Calculated properties

| Crystal | Symmetry | Case | Functional | Remark | Volume per atom [A^3/atom] | experiment |
|---|---|---|---|---|---|---|
| ScBi$_2$FeO$_6$ | No. 146 | +0.5% biaxial strain in the (0001) plane | PBEsol | - | 13.0 | - |
| CsNbF6 | R-3 | -0.5% uniaxial strain along [0001] | PBEsol | - | 18.6 | unstrained CsNbF6 (R-3): volume 18.22 Å³/atom (diffraction) |
| CuRh$_2$O$_4$ | No. 227 | -1.5% uniaxial strain along [110] | PBEsol | - | 10.9 | unstrained CuRh2O4 (I41/amd): volume 10.76 Å³/atom (295 K, diffraction) |
| Zr$_3$SnS$_8$ | No. 44 | - | r2SCAN+D3(BJ)-ATM | - | 22.8 | - |
| KLaCd$_2$O$_4$ | No. 123 | -0.5% uniaxial strain along [100] | PBEsol | - | 16.0 | - |
| BaCaTi$_2$O$_6$ | No. 225 | -0.75% biaxial strain in the (111) plane | r²SCAN | - | 12.0 | - |
| KIn$_2$CSb | No. 99 | -1.5% biaxial strain in the (001) plane | r²SCAN | - | 28.1 | - |
| Al$_3$GaO$_6$ | No. 148 | R-3 order with 29% unlike pairs | MACE-MPA-0 (machine-learned potential) | - | 9.0 | - |
| In2AlGaO6 | R3 | - | PBEsol | - | 10.6 | - |
| TiVCSi | No. 160 | - | r²SCAN | - | 12.2 | - |
| Ti$_4$CrN$_5$ | No. 87 | - | r²SCAN | - | 9.4 | - |
| Au2SiS3 | Cc | - | PBE | - | 27.1 | - |
| BaS | P63/mmc | +0.8% uniaxial strain along [1-100] | PBE+D3 | - | 33.0 | unstrained BaS (Fm-3m): volume 32.58 Å³/atom (diffraction) |
| alpha-quartz SiO$_2$ | No. 152 | +2% biaxial strain in the (11-20) plane | non-SCC DFTB (tight binding) | - | 12.8 | unstrained SiO2 (P3221): volume 12.58 Å³/atom (298 K, diffraction) |
| AlB$_5$As$_6$ | No. 189 | - | GFN1-xTB (tight binding) | doubtful: it relaxed to a cell whose proportions differ from the given one's by over 8% | 17.8 | - |
| TiFeO$_3$ | No. 63 | - | PET-OMat-S (machine-learned potential) | - | 10.2 | TiFeO3 (R-3): volume 10.53 Å³/atom (diffraction) |